Calculated properties

According to PET-OMAD-S (machine-learned potential), Sb3Al2AsN2P2 (Cm) has a lowest optical-branch frequency at the BZ center (negative for an imaginary mode) of 39.62 1/cm.

At the PBEsol level, Ge2ZrTiO8 (Cmm2) shows a lowest optical-branch frequency at the BZ center (negative for an imaginary mode) of 42.57 1/cm.

According to PBEsol, D022 NbPd3 (I4/mmm) (-0.5% biaxial strain parallel to (110)) has a cell volume per atom of 14.9 Å3/atom. In the lab, unstrained NbPd3 (I4/mmm) shows a volume of 14.90 Å³/atom (diffraction).

According to r²SCAN+D3(BJ), In2Bi2Se5 (P-3m1) has a cell length a of 4.148 Å, a lattice parameter c of 16.37 Å, a crystallographic density Dx of 7.098 g/cm³ and an average nearest-neighbor distance of 2.875 Å.

At the HSE06 level, In3GaAl2N6 (P3m1) (-1.2% biaxial strain parallel to (0001)) shows a calculated Eg of 1.56 eV.

At the HSE06 level, Mo2InGaO6 (Pm) (remark: doubtful) shows a calculated Eg of 0.77 eV.

At the HSE06 level, Yb2ScInO (P4/mmm) shows a DOS near EF (about ±0.2 eV) of 0.205 states/eV per atom.

At the PBEsol level, Li2PbSnCl6 (R3) shows a ΔEf of -1.42 eV per atom.

At the PET-MAD-S 1.6 (machine-learned potential) level, Sc2N (P6_3mc) (+1.2% biaxial strain parallel to (11-20)) shows a strain energy per atom of 3.001 meV/atom and a mean biaxial stress (tension positive) of 2.554 GPa.

At the PET-MAD-S 1.6 (machine-learned potential) level, Ru2Mo3N5 (P-6m2) (remark: without LO-TO splitting) shows a highest phonon wavenumber at q = 0 (without LO–TO splitting) of 667 1/cm.

According to r2SCAN, Zr2CoSi2 (C2/m) ([010] axis strained uniaxially by +1.6%) (remark: without LO-TO splitting) has a highest phonon wavenumber at q = 0 (without LO–TO splitting) of 411 1/cm.

At the LDA level, SrPtSO6 (P312) shows a hole eff. mass (directional harmonic avg.) of 3.942 m₀.

At the PBEsol level, lonsdaleite Ge (shear strain of +1.5% between the [0001] and [11-20] directions) shows a calculated Eg of 0.00 eV.

According to SOGGA, CdHg3Te2Se2 (C2) has a cell volume per atom of 31.1 Å3/atom.

According to BLYP, In2GeTe (I-42d) (remark: doubtful: it includes the strain energy of another functional's geometry) has a ΔEf of -0.20 eV per atom.

According to MS2, ScHfZr2N (P4/mmm) has a DOS near EF (about ±0.2 eV) of 0.937 states/eV per atom.